| Crystal | Space group | experiment | Functional | Computed band gap [eV] |
|---|---|---|---|---|
| hexagonal NaAlAsH | #186 | - | DD-PBE0 | 3.0 |
| rhombohedral rubidium hexachlorostannate | #148 | Rb2SnCl6 (Fm-3m): optical gap = 4.42 eV (powder, diffuse reflectance) | HSE06 | 4.1 |